DFT results

C4H4N6 (space group Fdd2) by r2SCAN+rVV10 => volume per atom 10.2 Å3/atom; vs lab value: volume 10.66 Å³/atom (173 K, diffraction)
monoclinic Na2Nb4O11 (space group Cc) by r2SCAN => volume per atom 12.2 Å3/atom; vs lab value: volume 12.04 Å³/atom (300 K, diffraction)
V2Mo13 (space group P-1) by r2SCAN => volume per atom 15.3 Å3/atom
RhIrPd (space group Pmmn) by r2SCAN => volume per atom 14.2 Å3/atom
tetragonal Ca2Pt4AlSi3 (space group P-4m2) by r2SCAN => volume per atom 17.6 Å3/atom
monoclinic ordered Sr0.5Ca0.5N2 (space group C2) by r2SCAN => volume per atom 14.2 Å3/atom
hexagonal Sc5Ru3 (space group P63/mcm) by r2SCAN => volume per atom 18.8 Å3/atom
hexagonal Sc3Ru2PdIn3 (space group P-62m) by r2SCAN => volume per atom 18.9 Å3/atom
Mg2HfPd3 (space group Cmmm) by r2SCAN => volume per atom 16.8 Å3/atom
orthorhombic CsLiPaSe3 (space group Cmcm) by r2SCAN+rVV10 => volume per atom 30.3 Å3/atom
monoclinic RbPuSn2F8 (space group P2/m) by r2SCAN+rVV10 => volume per atom 17.2 Å3/atom
monoclinic CrRhCl6 (space group C2) by r2SCAN+U+rVV10 => volume per atom 22.0 Å3/atom
hexagonal LaMg4Zn (space group P-62m) by r2SCAN => volume per atom 23.9 Å3/atom
trigonal TlBaUBr6 (space group P-31c) by r2SCAN+U => volume per atom 42.0 Å3/atom
monoclinic RbK2IBr4 (space group C2/c) by r2SCAN+rVV10 => volume per atom 39.6 Å3/atom
Bi2NiScO6 (space group Pc) by r2SCAN+U => volume per atom 12.4 Å3/atom
orthorhombic In5Sb (space group Amm2) by r2SCAN => volume per atom 27.4 Å3/atom
Cu3CoCr8Se16 (space group P-4m2) by r2SCAN => volume per atom 20.0 Å3/atom
tetragonal Sc3Co2Ga (space group P4/mmm) by r2SCAN => volume per atom 16.7 Å3/atom
Mn3NiIr4 (space group Pmmm) by r2SCAN => volume per atom 13.3 Å3/atom
tetragonal NiPaIrO6 (space group P42nm) by r2SCAN+U => volume per atom 12.2 Å3/atom
cubic ScAg7 (space group Fm-3m) by r2SCAN => volume per atom 17.8 Å3/atom
monoclinic Na3Cr(PO4)2 (space group C2/m) by r2SCAN+U => volume per atom 11.1 Å3/atom
trigonal Ag5Bi2O6 (space group P-31m) by r2SCAN => volume per atom 15.9 Å3/atom
AgBiMgCl6 (space group P-31c) by r2SCAN+rVV10 => volume per atom 25.0 Å3/atom
Ti2Cr4Zn3C3 (space group C2/c) by r2SCAN => volume per atom 12.0 Å3/atom
Y4C2BiS (space group P-6m2) by r2SCAN => volume per atom 21.0 Å3/atom
tetragonal FeBeSi (space group I4mm) by r2SCAN => volume per atom 9.5 Å3/atom
CsV2OS2 (space group P4/mmm) by r2SCAN => volume per atom 19.9 Å3/atom
orthorhombic Fe3Co (space group Imma) by r2SCAN => volume per atom 11.5 Å3/atom
rhombohedral K3Pa3PuSe8 (space group R-3m) by r2SCAN+rVV10 => volume per atom 31.1 Å3/atom
triclinic C4H9N9O5 (space group P-1) by r2SCAN+rVV10 => volume per atom 8.7 Å3/atom; vs lab value: volume 9.14 Å³/atom (150 K, diffraction)